When cubic potassium silicofluoride(110) (slab thickness = 8.6 Å) is calculated with DFT (LDA), the ionisation energy is 8.36 eV.
We ran SCAN on a sheet of MoSSe (Imm2) (1 layer) and found that its electron affinity (EA) is 4.05 eV.
We ran DFT (PBE) on rhombohedral C2 Cr1 Ti1(112̄0) (R3̄m) (slab thickness = 4.4 Å) (remark: doubtful: it includes the strain energy of another functional's geometry) and found that its γ_surf is 2.97 J m⁻².
When cubic potassium hexaiodorhenate(IV) (K₂ReI₆) (Fm3̄m) is calculated with DFT (PBE), the V/N is 42.2 A^3/atom. In experiments on K2ReI6 (Pc), the volume is 38.75 Å³/atom (295 K, diffraction).
When a neutral vacant Si site (next to 4 Ge, 1 Si and 5 W) in tetragonal Ge2 Si4 W3 (I4/mmm) (36-atom simulation cell) is calculated with DFT (PBE), the density of states within about 0.4 eV of the Fermi energy is 0.293 states/eV per atom.
When Ta6Mo (C2/m) is calculated with PET-OMAD-S (machine-learned potential), the V/N is 17.3 A^3/atom.
We ran DFT (PBE) on rhombohedral Br1 P1 Sb1 Tl1 (R3m) and found that its density of states within about 0.4 eV of the Fermi energy is 0.124 states/eV per atom.
We ran DFT (r2SCAN) on a Ga dopant on a Ge site in 3C-germanium carbide (1/16 substitution) (remark: doubtful) and found that its mean distance between the dopant and its 4 nearest neighbours is 2.021 angstrom.
When Hg substituting for Al in AgAlO2 (P63/mmc) (under +1% of biaxial strain in the (0001) plane, 12.5% Hg) is calculated with DFT (PBEsol), the cell spin magnetic moment is 0.992 μ_B and the highest spin magnetic moment among all atomic sites is 0.200 μ_B.
When monoclinic Al2 Ga2 Ge1 O8(001) (C2/m) (slab thickness = 15.2 Å) is calculated with DFT (PBEsol), the electron affinity (EA) is 5.31 eV.
We ran DFT (r2SCAN) on a nanosheet of monoclinic Mo1 S2 Se2 W1 (Pm) (1-layer-thick film) (remark: doubtful) and found that its electron affinity (EA) is 4.28 eV.
When fergusonite YNbO4 (C2/c) is calculated with DFT (r2SCAN), the lattice parameter along the a axis is 7.082 angstrom, the lattice constant b is 10.98 angstrom, the unit cell dimension c is 5.092 angstrom, the theoretical density is 5.528 g/cc, the ⟨dNN⟩ is 1.952 angstrom and the β (conventional cell) is 131.8 degrees. Measurements on it find a = 7.645, b = 10.999, c = 5.317 Å (structure refinement by Weitzel & Schröcke, on the paper's own axes) and a density of 5.52 g/cm³.
When orthorhombic Cu2 O3 Sr1(100) (Cmmm) (slab thickness = 5.9 Å) is calculated with DFT (LDA), the work function φ is 4.37 eV.
When a B dopant on a C site in rhombohedral C1 Si3 (R3m) (6.25% B doping) is calculated with DFT (PBEsol), the density of states within about 0.4 eV of the Fermi energy is 0.206 states/eV per atom.
When the (11-20) surface of CuPt-ordered Ga2AsSb (R3m) (8.3 Å film) is calculated with DFT (PBEsol), the electron affinity (EA) is 3.99 eV.
We ran DFT (LDA) on a sheet of MoSe2 (P21/m) (4 layers) and found that its cleavage energy is 0.24 J m⁻².